Simulation summary

At the hybrid DFT (HSE06) level, GaAsSe3 in Cmc2_1 shows a calculated least direct gap of 1.70 eV and a calculated band gap with spin-orbit coupling of 0.82 eV.
According to RPBE, the (11-1) surface of Ca2Pt2Ga in C2/c has an adsorption energy of O by RPBE of -1.35 eV, an adsorption energy of OH by RPBE of -1.59 eV and an adsorption energy of O less that of OH by RPBE of 0.24 eV.
At the r2SCANh level, HgZn15Ti16O48 in R3 shows a calculated band gap with spin-orbit coupling of 4.09 eV, a density of 5.49 g/cm³ and an energy above competing phases of 44 meV/atom.
According to RPA, on RPBE's structures, the (001) surface of BaRu2P2 in I4/mmm (sites: 1) has an adsorption energy of H2O in the RPA of -0.73 eV, an adsorption energy of NH3 in the RPA of -0.44 eV and an adsorption energy of H2O less that of NH3 in the RPA of -0.29 eV.
According to DFT (r2SCAN), ZnAl2S4 in I-4 has a volume of 20.8 Å³/atom. In experiments on ZnAl2S4 (Fd-3m), the volume is 17.88 Å³/atom (diffraction).
At the DFT (r2SCAN) level, a neutral C monovacancy in rock-salt TiC (at the C-rich extreme) shows a defect formation energy of 0.71 eV.
According to DFT (r2SCAN), the Hf3Ni4Ge4 (015) surface in Immm (NSP calculation) has a work function of 4.23 eV.
At the r2SCAN+rVV10 level, MgSeO4 in Cmcm shows an energy of formation of -1.62 eV/atom. Measurements on MgSeO4 (phase not stated) find a formation enthalpy of -968.51 kJ/mol (298 K).
At the r2SCAN+rVV10 level, Tl6CdBr8 in Fm-3m shows a density of 5.85 g/cm³, an energy above competing phases of 54 meV/atom and a cohesive energy of 2.75 eV/atom.
According to r2SCAN+rVV10, AgPS in Pnma has a calculated band gap of 0.32 eV.
According to DFT (PBEsol), Rb3Pt4Tl4 in I-43m has a bulk modulus of 59 GPa.
According to DFT (r2SCAN), Rh2PtSn4 in R-3m has a net moment of 0.00 μB/atom.
At the DFT (r2SCAN) level, W3Ru5B2 in P4/mbm shows an elongation of the equilibrium shape of 1.09, a flatness of the equilibrium shape of 1, a share of the equilibrium shape on its main form of face of 26 %, a mean surface energy of the equilibrium shape of 2.666 J/m², a formation energy of a 5 nm particle of 0.162 eV per atom and a sphericity of the equilibrium shape of 0.96.
According to DFT (r2SCAN), perovskite SrHfS3 in Pnma has a bulk modulus of 79 GPa.
At the DFT (PBEsol) level, ordered Hf0.25Ti0.75C in Pm-3m shows a bulk modulus of 258 GPa.
According to r2SCAN+U, α-PbO2-type MnF2 (anion: F) has an energy of hydrolysis to HF of 0.50 eV per H₂O.
At the DFT (r2SCAN) level, ErPd3Zn2 in P6_3/mmc (remark: 4f levels left out) shows a calculated band gap of 0.00 eV.
According to DFT (PBEsol), Nb2CH2 in P-3m1 has a density of 7.30 g/cm³, an energy above competing phases of -29 meV/atom and a states at Fermi level of 0.36 per eV per atom.
According to the study of doping limits (r2SCAN, against HSE06's band edges), Pb6Ta8O25 in C2 has a n-type doping limit below the conduction-band bottom of 0.26 eV and a p-type doping limit above the valence-band top of 0.49 eV.
At the HSE06+D3 level, Y2MoTe3O12 in Pnma shows an energy of formation of -2.10 eV/atom.
At the DFT (r2SCAN) level, Zr5Mo in C2/m shows a net moment of 0.00 μB/atom.
At the DFT (PBEsol) level, orthorhombic Y2TiO5 shows an energy of formation of -3.53 eV/atom.
According to DFT (r2SCAN), Y2Pt9Ge3 in C2/c has a net moment of 0.00 μB/atom.
At the DFT (r2SCAN) level, Sr2YTaO6 in P2_1/c shows a net moment of 0.00 μB/atom.